C5Cl3MnO5Sn (P21/c): calculated and measured properties

Volume
- calculated, rVV10: 19.18 Å³/atom
- calculated, r2SCAN+rVV10: 18.81 Å³/atom
- lab: 20.69 Å³/atom (diffraction)